- cubic Laves phase Ir2Gd: LAK E_f -0.82 eV per atom [measured: formation enthalpy -210 kJ/mol (powder, direct synthesis calorimetry)]
- Rb3Sb2Br9 (P-3m1): r²SCANh calculated VBM–CBM gap 2.51 eV [measured: optical gap 2.48 eV (at an unstated temperature)]
- LaCuOS (lanthanum copper oxysulfide) (P4/nmm): r²SCANh calculated VBM–CBM gap 2.73 eV [measured: band gap 3.1 eV]
- beta-BiKSe2, geometry from r2SCAN plus rVV10 nonlocal correlation: evGW0 calculated smallest direct gap 2.41 eV [measured: BiKSe2 (alloy, Fm-3m): band gap 0.84 eV (diffuse reflectance)]
- ottemannite Sn2S3 (Pnma): PBE0 calculated VBM–CBM gap 2.26 eV [measured: band gap 1.1 eV]
- AlB2-type terbium diboride: vdW-DF-cx lattice constant a 3.290 angstrom, c lattice constant 3.880 angstrom [measured: a = 3.28, c = 3.86 Å (hexagonal)]
- Rb4GeP4Se12 (Pca2_1): revPBE+D3 atomic volume 28.8 Å^3/atom [measured: volume 30.18 Å³/atom (293 K, diffraction)]
- zinc-blende InP (F-43m): PBEsol, Reuss's bound at 300 K, on the crystal relaxed again in that bulk modulus 65 GPa [measured: bulk modulus 71 GPa (cubic)]
- Na2W2O7 (disodium ditungstate) (Cmce): HSE06+D3 (remark: D3 may have made this false) lattice constant a 7.176 angstrom, cell length b 11.751 angstrom, c lattice constant 14.572 angstrom [measured: a = 7.216, b = 11.899, c = 14.716 Å (diffraction, on the paper's own axes)]
- C15 LaPt2 (Fd-3m): PBE atomic volume 20.3 Å^3/atom [measured: volume 19.58 Å³/atom (diffraction)]
- EuWO4 (europium(II) tungstate) (I4_1/a): PBE+D3 (remark: D3 may have made this false) atomic volume 14.1 Å^3/atom
- omeiite (OsAs2) (Pnnm), based on the r2SCAN crystal structure: HSE06 calculated VBM–CBM gap 1.28 eV [measured: band gap 0.9 eV (C18)]
- defect chalcopyrite CdGa2S4 (I-4): PBE0 calculated VBM–CBM gap 3.95 eV [measured: band gap 3.54 eV (photoconductivity response)]
- Cs2HgSn3Se8 (P212121): HSE06+D3 atomic volume 31.8 Å^3/atom [measured: volume 33.20 Å³/atom (293 K, diffraction)]
- In6S7 (hexaindium heptasulfide) (P2_1/m): PBE+D3 atomic volume 22.8 Å^3/atom [measured: volume 22.86 Å³/atom (diffraction)]
- corundum-type Ta2Mg4O9 (P-3c1): revPBE+D3 (remark: the highest polar mode's) long-wavelength transverse optical (TO) phonon frequency 751 cm⁻¹
- trippkeite (copper(II) metaarsenite): r²SCAN+D3 c33 170 GPa, c44 17.6 GPa, c66 30.6 GPa
- CsHoZnTe3 (Cmcm): vdW-DF2 E_f -1.15 eV per atom
- Li2B4O7 (dilithium tetraborate) (I4_1cd): HSEsol calculated smallest direct gap 7.68 eV [measured: optical gap 7.3 eV (absorption edge)]
- Mo2C (molybdenum hemicarbide) (Pbcn): HSEsol E_f -0.17 eV per atom [measured: formation enthalpy -52.3 kJ/mol (orthorhombic, 298 K)]
- Zr2Ga (I4/mcm): r²SCAN-L atomic volume 20.4 Å^3/atom [measured: volume 20.39 Å³/atom (diffraction)]
- titanium germanide Ti5Ge3 (P6_3/mcm): PBEsol c lattice constant 5.145 angstrom [measured: a = 7.552, c = 5.234 Å (Mn5Si3 type (D8_8), X-ray diffraction)]
- MnPSe3 (manganese selenophosphate) (R-3): rev-vdW-DF2 (remark: in its own antiferromagnetic order) net spin moment 0.00 Bohr magnetons per atom
- CeB6 (cerium hexaboride) (Pm-3m): BEEF-vdW (remark: in its own antiferromagnetic order) net spin moment 0.00 Bohr magnetons per atom